Experiment gives SiS2 (Ibam) a volume of 24.65 Å³/atom (diffraction). orthorhombic SiS2 was studied in HSE06+D3, where its volume equals 26.1 Å³/atom.
Within PBEsol, Au1 Pt5 [P4/mmm] (15 GPa) is found to have a lowest optical phonon at the zone centre (negative if imaginary) of 56.88 cm⁻¹.
Within LDA, Ag1 Cu1 In2 Te4 [I-42m] (-1% (001) biaxial strain) is found to have an energy relative to the unstrained cell of 1.005 meV/atom and a mean in-plane stress, positive in tension of -0.537 GPa.
Within HSE06, In5 P2 Sb3 [I-4m2] is found to have a calculated smallest direct gap of 0.336 eV.
Cd2 Hg1 Se1 Te2 [Imm2] was studied in HSE06, where its volume equals 33.2 Å³/atom.
Within PET-OMAD-S (machine-learned potential), D022 VNi3 [I4/mmm] (+1.5% biaxial strain in the (001) plane) is found to have a lowest optical phonon at the zone centre (negative if imaginary) of 212.6 cm⁻¹.
S1 Te1 Y2 [R-3m] was studied in r²SCAN+rVV10+SOC, where its volume equals 24.8 Å³/atom.
Mo1 W3 [Pm-3n] was studied in revTPSS, where its density of states within about 0.2 eV of the Fermi level equals 0.341 states/eV per atom.
Ag1 In1 O8 Se2 [C2/m] was studied in PBEsol (remark: doubtful), where its static permittivity equals 9.6.
Ba1 Cs2 F6 Sr1 [Fm-3m] was studied in TPSS (remark: doubtful: it includes the strain energy of another functional's geometry), where its energy of formation equals -3.38 eV/atom.
Within PBEsol, B6 In2 N5 P3 [P3m1] is found to have a volume of 10.3 Å³/atom.
Ti4C5 [I4/m] was studied in TM, where its volume equals 11.1 Å³/atom.